Simulation summary

3R-moly disulfide (R3m), 2D form, layer count 5 / non-SCC DFTB+LJ (tight binding) / calculated VBM–CBM gap 1.84 eV
(11-20)-oriented lanthanum lutetium oxide surface (P3m1), t_film = 3.8 Å / HSE06 / calculated VBM–CBM gap 4.14 eV [experiment: bulk LaLuO3 (perovskite, Pnma): optical gap = 5.6 eV]
(10-10)-oriented dicalcium nitride hydride surface (P-3m1), t_film = 9.0 Å / HSE06@PBE / calculated VBM–CBM gap 2.10 eV
platinum palladium germanide (PtPdGe2) (Pmn2_1), (100) slab, t_film = 7.4 Å / r2SCAN / calculated VBM–CBM gap 0.00 eV
CrGaS2Br2 (Pmm2) / rev-vdW-DF2 / calculated VBM–CBM gap 0.38 eV
TaSeSI2, 2D form / PBE0@PBE / calculated VBM–CBM gap 2.85 eV
(101)-oriented Cs2SnBr2I4 surface (I4/mmm), t_film = 6.8 Å / HSE06@PBE / calculated VBM–CBM gap 1.60 eV [experiment: Cs2SnBr2I4 (alloy, Fm-3m): band gap = 1.4 eV (film, from diffuse reflectance spectra)]
calcium magnesium rubidium fluoride (CaMgRb2F6) (Fm-3m) / HSE06@PBE / calculated VBM–CBM gap 8.92 eV
(100)-oriented alpha-rubidium tetrafluoroaluminate surface (P4/mbm), t_film = 10.4 Å / PBEsol / calculated VBM–CBM gap 5.95 eV
zinc-blende MgSe (F-43m) / PBE+D3(BJ)+SOC / calculated VBM–CBM gap 2.55 eV [experiment: band gap = 4.05 eV (zinc blende, 300 K)]
(111)-oriented face-centered cubic copper surface, t_film = 8.4 Å / PBE+D3 / calculated VBM–CBM gap 0.00 eV [experiment: bulk Cu (Fm-3m): band gap = 0 eV (a metal, no gap)]
(100)-oriented ordered PbSe0.6Te0.4 surface (C2/m), t_film = 6.5 Å / HSE06 / calculated VBM–CBM gap 0.81 eV
(110)-oriented ordered Sn0.5Si0.5O2 surface (C222_1), t_film = 10.2 Å / PBE+D3 / calculated VBM–CBM gap 2.47 eV
(10-10)-oriented intermetallic Pt2Al3 surface (P-3m1), t_film = 7.3 Å / vdW-DF-cx / calculated VBM–CBM gap 0.00 eV
1T-stannic selenide (P-3m1) / HSE06 / calculated VBM–CBM gap 0.94 eV [experiment: band gap = 1.2 eV (300 K, optical absorption)]
(110)-oriented ordered W0.6Mo0.4 surface (I4/mmm), t_film = 8.9 Å / PBEsol / calculated VBM–CBM gap 0.00 eV